First-principles data

| Compound | Space group | Case | Functional | Remark | Result | experiment |
|---|---|---|---|---|---|---|
| LaFeSn2 | Cmcm | - | MACE-MPA-0 (machine-learned potential) | - | formation energy per atom -0.38 eV atom⁻¹ | - |
| Fe₃GaZn₂ | P4/mmm | - | LDA | doubtful: it relaxed to a cell whose proportions differ from the given one's by over 8% | lowest optical phonon frequency at Γ (imaginary shown as negative) 148.2 cm-1 | - |
| lithium antimonate | R3̄c | - | PBEsol | - | elastic stiffness constant C33 254.6 GPa; elastic stiffness constant C44 116.2 GPa; ν_VRH 0.232; aggregate compressional wave velocity V_P 7.151 km/s; shear sound speed (polycrystalline) 4.223 km/s; θ_D from elastic constants 637.0 K | - |
| CdSn₃Se₄ | R3̄m | - | r²SCAN | - | unit-cell edge length a 4.214 Å; cell parameter along the c axis 40.96 Å; D_calc 6.204 g/cm^3; average nearest-neighbor distance 2.955 Å | - |
| CsY₂F₇ | Cmmm | - | r²SCAN | - | average electron effective mass 0.57 mₑ | - |
| Ga₅Al₂As₃Sb₄ | R3m | - | SOGGA | - | formation energy per atom -0.14 eV atom⁻¹ | - |
| Sr₁₀N₄SeS₃ | P1 | - | LDA | - | calculated energy gap 0.69 eV | - |
| CdCr₂GeO₆ | R3 | - | PBEsol+U | - | maximum site-projected spin moment 2.927 μB | - |
| carbon dioxide | P4₂/mnm | 0.5 GPa | r2SCAN+D3(BJ) | - | calculated energy gap 7.29 eV | - |
| MgZn₅S₆ | C222 | ε_[001] = -1%, uniaxial | AM05 | - | calculated energy gap 2.49 eV | - |
| MnSn₆ | Cmcm | 1 GPa | PBEsol | - | magnetic moment per atom 0.43 μB/atom | - |
| AuAgPd6In4 | P3m1 | - | r²SCAN | - | formation energy per atom -0.43 eV atom⁻¹ | - |
| Fe₅Pb | P4/mmm | ferromagnetic (110) planes stacked antiferromagnetically | HSE06 | - | density of electronic states g(E) within roughly 0.4 eV on either side of the Fermi level 0.397 states/eV per atom; maximum site-projected spin moment 3.119 μB | - |
| MgCdHg₂Te₄ | I4̄2m | - | optB88-vdW | - | average volume per atom 35.9 Å³ per atom | - |
| HfPdAgAl | P4̄3m | - | r²SCAN | - | density of electronic states g(E) within roughly 0.4 eV on either side of the Fermi level 0.387 states/eV per atom; energy relative to the F4̄3m ordering -2.309 meV per atom | - |
| HfCrPt₆ | P4/mmm | - | r²SCAN | - | density of electronic states g(E) within roughly 0.2 eV on either side of the Fermi level 0.855 states/eV per atom; spin polarization near the Fermi level 37.84 %; maximum site-projected spin moment 3.451 μB | - |
| ZrPt₆Al | P4/mmm | - | HSE06 | without LO-TO splitting | maximum zone-center phonon frequency (no LO-TO splitting) 245 cm-1 | - |
| CaMg5As4 | P-3m1 | +2% biaxial strain in the (0001) plane, other dimensions held | LDA | - | average electron effective mass 0.37 mₑ | - |
| K₄Ag₃AuZr₂S₈ | C2 | ε_[001] = +0.8%, uniaxial | r²SCAN | - | average electron effective mass 0.40 mₑ | - |
| SrCaFeGeO₆ | F4̄3m | fixed SrCaFeSnO₆ cell | r²SCAN | - | average nearest-neighbor distance 2.113 Å; ⟨d_NN⟩ (Ge site, 6-fold coordination) 1.940 Å | - |
| K2Se5 | C2/m | at 2 GPa | LDA | - | direction-averaged hole mass m_h (harmonic mean) 0.385 mₑ | - |
| Cd₃Hg₂Se₂Te₃ | Cm | +1.6% (001) biaxial strain | r²SCAN | - | longest Cd–neighbour distance in the first coordination sphere 2.835 Å; strain component in the direction normal to (001) -1.312 % | - |
| CsCl-type strontium selenide | - | - | MS-B86bl | - | average volume per atom 28.5 Å³ per atom | SrSe (Fm-3m): volume 30.23 Å³/atom (diffraction) |
| Cd₃SnSSe₃ | Cm | - | MACE-MPA-0 (machine-learned potential) | - | G_H 23.21 GPa; modulus of elasticity (Hill average) 61.12 GPa; ν_VRH 0.316; aggregate compressional wave velocity V_P 3.708 km/s; shear sound speed (polycrystalline) 1.922 km/s; θ_D from elastic constants 222.2 K | - |
| Cd₅Zn₂Se₇ | R3m | +1.5% (0001) biaxial strain | HSE06 | - | calculated energy gap 1.55 eV | - |
| lutetium(III) sulfide | Pnma | ε_[001] = +1%, uniaxial | PET-OMat-S (machine-learned potential) | - | strain energy E_s 0.462 meV per atom; tension-positive uniaxial stress 0.722 GPa | - |
| Mg₄Ta₂Ni₃Pd₃ | P4/mmm | - | r²SCAN | - | calculated energy gap 0.00 eV | - |
| Gd₂B₃C₂ | Cmmm | ε_[001] = -0.75%, uniaxial | r²SCAN | - | average volume per atom 12.4 Å³ per atom | - |
| EuCuSF | P4/nmm | ε_[001] = +1%, uniaxial | PET-OMat-S (machine-learned potential) | - | strain energy E_s 0.338 meV per atom; tension-positive uniaxial stress 0.683 GPa | - |
| palladium(II) sulfide | P6₃/mmc | - | PBEsol | - | density of electronic states g(E) within roughly 0.2 eV on either side of the Fermi level 0.499 states/eV per atom | - |
| Hf₂AuAs₄ | P4̄m2 | fixed Hf₂CuAs₄ cell | HSE06 | - | calculated energy gap 0.00 eV | - |
| LaAg₂Ga₂ | I4/mmm | - | PBEsol | - | formation energy per atom -0.45 eV atom⁻¹ | - |